The (100) surface of RuGeSi (P4/nmm, tetragonal) (10.2 Å film) was studied in DFT-HSE06, where its calculated band gap equals 0.00 eV. Within BLYP, the (100) surface of Ti2NbCN2 (I4mm, tetragonal) (4.6 Å film) is found to have a calculated band gap of 0.00 eV. Within optPBE-vdW, the (110) surface of Pb4SSe2Te (P4/mmm, tetragonal) (15.4 Å film) is found to have a calculated band gap of 0.46 eV. Within HISS, the (001) surface of BaTiO3 (P2_1/m, monoclinic) (18.9 Å film) is found to have a calculated band gap of 5.91 eV. When bulk BaTiO3 (perovskite) is measured, the band gap is 3.4 eV (thermal gap (electron-hole ionisation enthalpy), extrapolated to 0 K). Within HSEsol, orthorhombic CaTiO3 is found to have a calculated band gap of 3.77 eV. Experiment gives CaTiO3 (Pnma) a band gap of 3.4 eV (single crystal). Within DFT-PBEsol, the (11-20) surface of Cr2GaC (R-3m) (7.1 Å film) is found to have a calculated band gap of 0.00 eV. As measured, bulk Cr2GaC (Cr2AlC type, P63/mmc) has a band gap of 0 eV (a metal, no gap). Within HISS, the (10-10) surface of La3FeAl3Si2 (P-62m, hexagonal) (18.3 Å film) is found to have a calculated band gap of 0.00 eV. CsCaMnCl6 (C2, monoclinic) was studied in DFT-HSE06, where its calculated band gap equals 2.06 eV. Within DFT-PBEsol, the (010) surface of Zr2TiGeO8 (Imm2, orthorhombic) (9.9 Å film) is found to have a calculated band gap of 1.84 eV. Within DFT-HSE06, Cs4Ca2Cl4I3Br (Amm2, orthorhombic) is found to have a calculated band gap of 5.34 eV. Within optB88-vdW, Ru3Ir2NiAl2 (P4/mmm, tetragonal) is found to have a calculated band gap of 0.00 eV. Within DFT-HSE06, Y3MnAl3Ge2 (P-62m, hexagonal) (remark: not the ground state) is found to have a calculated band gap of 0.00 eV. Within HSEsol+SOC, the (0001) surface of TaSn2 (P6_422, hexagonal) (9.8 Å film) is found to have a calculated band gap of 0.00 eV. YTi2Rh3 (P4/mmm) was studied in DFT-HSE06, where its calculated band gap equals 0.00 eV. Within sX-LDA, the (100) surface of KNaCdSnS4 (I-4, tetragonal) (17.4 Å film) is found to have a calculated band gap of 2.42 eV. Within DFT-PBEsol, the (100) surface of CaIrB (C2/m) (7.0 Å film) is found to have a calculated band gap of 0.00 eV. In2Ga2Al2N3AsP2 (P1, triclinic) was studied in DFT-HSE06, where its calculated band gap equals 0.00 eV. RhAsS (P2_13, cubic) was studied in sX-LDA, where its calculated band gap equals 1.70 eV. Measurements on RhAsS (phase not stated) find a band gap of 1.2 eV. GaAlSbAs (Cm, monoclinic) was studied in B1WC, where its calculated band gap equals 1.11 eV. The (001) surface of PtBiSb (P2_13, cubic) (6.6 Å film) was studied in DFT-r2SCAN (remark: doubtful: the gap is so narrow that the bands may be crossed or inverted), where its calculated band gap equals 0.09 eV. Within HISS, the (001) surface of Li2Cu2TiS4 (I-42m) (11.2 Å film) is found to have a calculated band gap of 3.12 eV. The (001) surface of Ba8AuIn2 (C2/m, monoclinic) (15.1 Å film) was studied in DFT-HSE06, where its calculated band gap equals 0.00 eV. Within DFT-r2SCAN, K2NbBr2I4 (C2/m, monoclinic) is found to have a calculated band gap of 0.00 eV. Within DFT (LDA), the (001) surface of Ir2Ni (I4/mmm, tetragonal) (21.6 Å film) is found to have a calculated band gap of 0.00 eV.